Computed values

DFT (r2SCAN) run on alpha-MnS in Fm-3m finished: shear modulus = 48 GPa, Young's modulus = 120 GPa
DFT (r2SCAN) run on alpha-Ga2O3 finished: shear modulus = 104 GPa, Young's modulus = 271 GPa [expt.: Ga2O3 (R-3c): Young's modulus 283.4 GPa (film, (0001) face, nanoindentation); Ga2O3 (β, C2/m): shear modulus 88 GPa (Voigt average from measured single-crystal stiffnesses)]
DFT (r2SCAN) run on Hf4KSe8 in R-3m finished: shear modulus = 15 GPa, Young's modulus = 37 GPa
DFT (r2SCAN) run on CaYO2(O2) in Cm finished: shear modulus = 24 GPa, Young's modulus = 67 GPa
r2SCAN+U run on Ca2GeO8V2 in C2/m finished: shear modulus = 56 GPa, Young's modulus = 149 GPa
DFT (r2SCAN) run on ErPdIn in P-62m finished: shear modulus = 33 GPa, Young's modulus = 88 GPa
DFT (r2SCAN) run on Al3GePd4 in R3 finished: shear modulus = 70 GPa, Young's modulus = 183 GPa
DFT (r2SCAN) run on ordered Hf0.5Zr2.5Si2 in P4/m finished: shear modulus = 97 GPa, Young's modulus = 237 GPa
DFT (r2SCAN) run on Ca4HgSe5 in R3m finished: shear modulus = 6 GPa, Young's modulus = 17 GPa
r2SCAN+rVV10 run on CsO8P3 in P-1 finished: shear modulus = 12 GPa, Young's modulus = 30 GPa
DFT (r2SCAN) run on Al5Se4Te4 in F-43m finished: shear modulus = 3 GPa, Young's modulus = 8 GPa
r2SCAN+rVV10 run on C2TeTm2 in C2/c finished: shear modulus = 44 GPa, Young's modulus = 113 GPa
r2SCAN+U run on Dy3CrO6 in R-3 finished: shear modulus = 67 GPa, Young's modulus = 177 GPa
DFT (r2SCAN) run on Na2Au in I4/mcm finished: shear modulus = 12 GPa, Young's modulus = 32 GPa
DFT (r2SCAN) run on B6GaO18Sr6Y in R-3 finished: shear modulus = 48 GPa, Young's modulus = 123 GPa
DFT (r2SCAN) run on CoFe3Sc2 in R-3m finished: shear modulus = 76 GPa, Young's modulus = 189 GPa
DFT-PBEsol run on BiCZr3 in Cmcm finished: shear modulus = 65 GPa, Young's modulus = 166 GPa
DFT (r2SCAN) run on Hf2S in P6_3/mmc finished: shear modulus = 82 GPa, Young's modulus = 205 GPa
DFT (r2SCAN) run on D019 Fe3Sn in P63/mmc finished: shear modulus = 52 GPa, Young's modulus = 136 GPa
r2SCAN+U run on CrMn2O6Sb in R3 finished: shear modulus = 60 GPa, Young's modulus = 160 GPa
DFT (r2SCAN) run on Tl5SbO5 in Cmc21 finished: shear modulus = 12 GPa, Young's modulus = 31 GPa
DFT (r2SCAN) run on Al2CoMn in I4/mmm finished: shear modulus = 84 GPa, Young's modulus = 209 GPa
r2SCAN+D4 run on GaSe2 in P-1 finished: shear modulus = 13 GPa, Young's modulus = 33 GPa
DFT (r2SCAN) run on SiV2 in Pnma finished: shear modulus = 116 GPa, Young's modulus = 274 GPa